Task: estimate the WC result for cesium iodide (CsI<sub>2</sub>) in #12.
Answer: calculated band gap 1.67 eV

Q: What does DFT (PBEsol) give for intermetallic AgAuSn in #166 (remark: without LO-TO splitting)?
A: The highest zone-center phonon is 181 cm⁻¹.

Task: estimate the DFT (PBEsol) result for titanium gallium antimonide (Ti<sub>6</sub>GaSb) in #200 (remark: doubtful).
Answer: phonon-limited resistivity at 300 K 103.8 μΩ cm

Q: What does DFT (r2SCAN) give for intermetallic AuAg<sub>4</sub> in #87 (at 10 GPa)?
A: The lowest optical phonon at the zone centre (negative if imaginary) is 102.9 cm⁻¹.

Task: estimate the DFT (r2SCAN) result for ordered Mg<sub>0.75</sub>Zn<sub>0.25</sub>SiAs<sub>2</sub> in #1.
Answer: mean electronic relative permittivity 9.153 and long-wavelength refractive index (mean over directions) 3.025

Q: What does BEEF-vdW give for ZrPt3S8 in P-3m1 (remark: doubtful: it relaxed to a cell whose proportions differ from the given one's by over 8%)?
A: The electron effective mass is 0.56 electron masses.

Task: estimate the optB88-vdW result for In4AlAs4Sb in R3m.
Answer: volume 30.1 Å³ per atom

Task: estimate the DFT (PBEsol) result for thortveitite-type Cd<sub>2</sub>V<sub>2</sub>O<sub>7</sub>.
Answer: formation energy -1.99 eV per atom

Task: estimate the SevenNet-0 (machine-learned potential) result for Al<sub>2</sub>Si<sub>2</sub>S<sub>3</sub>O<sub>3</sub> in #1.
Answer: formation energy -1.61 eV per atom

Q: What does DFT (r2SCAN) give for Fr2AgGaF6 in Fm-3m (+1.5% biaxial strain in the (111) plane, other dimensions held)?
A: The lowest optical phonon at the zone centre (negative if imaginary) is 58.08 cm⁻¹.

Task: estimate the DFT (PBEsol) result for intermetallic HfTaPt<sub>10</sub> in #12.
Answer: density of states within about 0.4 eV of the Fermi level 0.734 states/eV per atom

Task: estimate the DFT (LDA) result for intermetallic TaVMoRu in #99 (+1.5% biaxial strain in the (100) plane).
Answer: volume 14.8 Å³ per atom

Task: estimate the hybrid DFT (HSE06) result for Sc4Ag4AlIn3 in Imm2.
Answer: formation energy -0.39 eV per atom

Task: estimate the PET-OMat-S (machine-learned potential) result for intermetallic LaYAuZn in #216.
Answer: longitudinal speed of sound in a polycrystal 3.337 km/s, transverse speed of sound in a polycrystal 1.589 km/s and elastic Debye temperature 181.4 K

Q: What does DFT (r2SCAN) give for Al<sub>2</sub>SiTe in #122 (+2.25% shear strain between [001] and [100]) (remark: without LO-TO splitting)?
A: The highest zone-center phonon is 470 cm⁻¹.

Q: What does SevenNet-0 (machine-learned potential) give for intermetallic Ni<sub>3</sub>Au<sub>2</sub>Bi in #187?
A: The bulk modulus is 117 GPa.

Task: estimate the hybrid DFT (HSE06) result for ZnCd4SeTe4 in Imm2.
Answer: calculated band gap 1.45 eV

Q: What does LAK give for monoclinic HfO<sub>2</sub> (remark: doubtful: it includes the strain energy of another functional's geometry)?
A: The energy relative to the Pca21 structure is -25.46 meV/atom.

Q: What does DFT (LDA) give for ordered AlAs<sub>0.4</sub>Sb<sub>0.6</sub> in #44?
A: The calculated band gap is 0.84 eV.

Task: estimate the DFT (r2SCAN) result for lithium zinc scandium selenide (LiZn<sub>2</sub>ScSe<sub>4</sub>) in #121 (at 1.5 GPa).
Answer: change in volume -2.872 %

Task: estimate the PET-MAD-S 1.6 (machine-learned potential) result for TiV<sub>3</sub>Mo<sub>2</sub>Ru<sub>2</sub>N<sub>4</sub> in #5.
Answer: transverse speed of sound in a polycrystal 3.634 km/s and elastic Debye temperature 541.0 K

Task: estimate the rVV10 result for ordered GaSbSe<sub>0.5</sub>S<sub>0.5</sub>Te<sub>2</sub> in #10.
Answer: bulk modulus 35 GPa

Q: What does DFT (PBEsol) give for intermetallic AgCd in #123?
A: The volume is 18.1 Å³ per atom.
When AgCd (Pm-3m) is measured, the volume is 18.46 Å³/atom (diffraction).

Task: estimate the DD-PBE0 result for Hf<sub>2</sub>CN<sub>4</sub> in #164 (-2% uniaxial strain along [0001]).
Answer: calculated smallest direct gap 3.728 eV

Q: What does hybrid DFT (HSE06) give for intermetallic Ti<sub>2</sub>IrAg in #123 (on the lattice of Sc2IrAg)?
A: The lowest optical phonon at the zone centre (negative if imaginary) is -74.12 cm⁻¹.

Q: What does PBEsol+SOC give for intermetallic TiTaAl<sub>6</sub> in #123?
A: The density of states within about 0.2 eV of the Fermi level is 0.281 states/eV per atom.

Q: What does rVV10 give for ordered YSc<sub>0.5</sub>In<sub>0.5</sub>N<sub>2</sub> in #65 (-1% uniaxial strain along [010])?
A: The energy relative to the unstrained cell is 0.987 meV/atom and the uniaxial stress, positive in tension is -2.186 GPa.

Q: What does MACE-MPA-0 (machine-learned potential) give for sodium scandium titanium oxide (NaScTi<sub>2</sub>O<sub>6</sub>) in #146?
A: The formation energy is -3.13 eV per atom.

Task: estimate the DFT (r2SCAN) result for AlB2-type CrB<sub>2</sub> in #191 (+1.5% biaxial strain in the (11-20) plane).
Answer: lattice constant a 3.011 Å, lattice constant c 3.102 Å, density 5.072 g/cm³, mean distance to the nearest neighbour 1.921 Å, shortest distance from Cr to its first shell of neighbours 2.316 Å and longest distance from Cr to its first shell of neighbours 2.338 Å
In the lab, unstrained CrB2 (P6/mmm) shows a density of 5.22 g/cm³ (pycnometry). In the lab, unstrained CrB2 (hexagonal, P6/mmm) shows a = 2.97, c = 3.07 Å.

Task: estimate the MACE-MPA-0 (machine-learned potential) result for intermetallic ScPtGa in #194.
Answer: lowest optical phonon at the zone centre (negative if imaginary) 30.25 cm⁻¹

Q: What does DFT (r2SCAN) give for intermetallic Ag<sub>3</sub>TiAl<sub>4</sub> in #123 (on the lattice of Ag3CoAl4)?
A: The mean distance to the nearest neighbour is 2.708 Å and the mean distance from the Ti site to its 8 nearest neighbours is 2.715 Å.

Q: What does DFT (PBEsol) give for potassium iridium sulfide (KIrS<sub>2</sub>) in #164?
A: The elastic Debye temperature is 318.0 K.